Calculated properties

- Ga₃NAs₂ in I-4m2, No. 119, -0.8% (001) biaxial strain: DFT-r2SCAN cell parameter a 3.725 angstrom, c-axis lattice parameter 15.79 angstrom, volumetric mass density 5.653 g cm⁻³, mean nearest-neighbor separation 2.240 angstrom, distance from arsenic to the closest atom in its first coordination shell 2.383 angstrom, maximum distance from As to its first-shell neighbors 2.390 angstrom
- intermetallic ScRh₄Ga₃ in Pmmm, No. 47: PET-OMat-S (machine-learned potential) ΔHf -0.79 eV atom⁻¹
- Ru2NiRhAl2 in P4mm, at 5 GPa: PET-MAD-S 1.6 (machine-learned potential) cell volume per atom 12.6 Å³ per atom
- intermetallic Zr₂AgNi₃In₂ in P-4m2, No. 115: DFT-r2SCAN cell volume per atom 16.4 Å³ per atom
- LaIrSbO₆ in P312, No. 149: DFT-PBEsol spectral reflectance at 589 nm 18.86 %, index of refraction at 589 nm 2.515, Im(ñ) at 589 nm 0.209, index of refraction at 193 nm 2.277, Im(ñ) at 193 nm 1.563
- NiPt3 in P4/mmm: WC (remark: not the ground state) cell volume per atom 14.1 Å³ per atom
- RuSn2 in I4/mcm: PET-MAD-S 1.6 (machine-learned potential) ΔHf -0.09 eV atom⁻¹
- intermetallic Mn₇Pd₉ in I4/mmm, No. 139: DFT (LDA) (remark: doubtful: it includes the strain energy of another functional's geometry) ΔHf 0.00 eV atom⁻¹
- zirconium niobium magnesium carbide Zr₃NbMg₂C₂ in P-6m2, No. 187: DFT-HSE06 (remark: doubtful: it includes the strain energy of another functional's geometry) total energy with respect to the P3m1 configuration with 17% unlike-atom pairs -7.414 meV atom⁻¹
- inverse Heusler Mn2CoAl in F-43m: PBEsol+SOC (remark: doubtful) net spin moment 0.50 μ_B/atom; vs expt.: saturation moment per atom 0.4875 μB (polycrystal, 5 K, SQUID)
- UPtSn in F-43m: HSE03 electronic DOS in a window of about ±0.2 eV centered on the Fermi energy 1.497 states/eV per atom, spin polarisation in the vicinity of the Fermi level 72.05 %, highest spin moment of any atom 2.125 μB
- Hf₃NbC₂N₂ in R-3m, No. 166: MS-B86bl (remark: doubtful: the k-mesh, or the interpolation on it, may be too coarse) electronic DOS in a window of about ±0.2 eV centered on the Fermi energy 0.280 states/eV per atom
- NbHf2Te3SSe2 in Cm: MACE-MPA-0 (machine-learned potential) (remark: doubtful: it includes the strain energy of another functional's geometry) ΔHf -0.95 eV atom⁻¹
- intermetallic FeIr₄Zn₂Sn in P4/mmm, No. 123: DFT-HSE06 calculated band gap Eg 0.00 eV
- vanadium chromium phosphide V₂CrP₆ in P6/mmm, No. 191: DFT-PBEsol electronic DOS in a window of about ±0.2 eV centered on the Fermi energy 0.996 states/eV per atom
- ordered Mo₀.₅W₀.₅O₃ in P4mm, No. 99, ε = -2.4% along [110], all other strain components zero: DFT-r2SCAN (remark: doubtful: two programs disagree under PBEsol) reciprocal of the direction-averaged inverse hole effective mass 2.435 mₑ, strain energy 13.68 meV atom⁻¹
- intermetallic Ti₂Sn in P6₃/mmc, No. 194, +1.2% [1-100]/[0001] shear strain: DFT-r2SCAN (remark: doubtful: the average over energy may be far from the value at the Fermi level itself, and can even change the other way) electronic DOS in a window of about ±0.2 eV centered on the Fermi energy 0.473 states/eV per atom
- molybdenum rhenium tin sulfide Mo₂ReSnS₈ in Pmm2, No. 25, ordering with Pmm2 symmetry, 0% of pairs unlike: DFT-r2SCAN electronic DOS in a window of about ±0.4 eV centered on the Fermi energy 0.094 states/eV per atom
- SrMoPO₂ in P4/mmm, No. 123, under 16 GPa pressure: optB86b-vdW+U electronic DOS in a window of about ±0.2 eV centered on the Fermi energy 0.285 states/eV per atom
- intermetallic Ti₅Al in P-62m, No. 189: DFT (LDA) (remark: doubtful: it includes the strain energy of another functional's geometry) ΔHf -0.14 eV atom⁻¹
- indium zirconium selenide In₂ZrSe₃ in P2₁/m, No. 11, +2.4% (010) biaxial strain: DFT-HSE06 calculated Eg^dir 0.560 eV
- ordered Cs₀.₂₅Rb₀.₇₅GdS₂ in R-3m, No. 166, with the lattice vectors of CsRb₃Gd₄Se₈: DFT-PBEsol mean nearest-neighbor separation 3.000 angstrom, average S-site bond length (3 nearest neighbors) 2.834 angstrom
- sodium lithium uranium oxide Na₂Li₄UO₆ in P-3m1, No. 164: DFT-r2SCAN cell volume per atom 13.2 Å³ per atom
- Au2ZnGa3 in P42/mcm: DFT-HSE06 electronic DOS in a window of about ±0.4 eV centered on the Fermi energy 0.319 states/eV per atom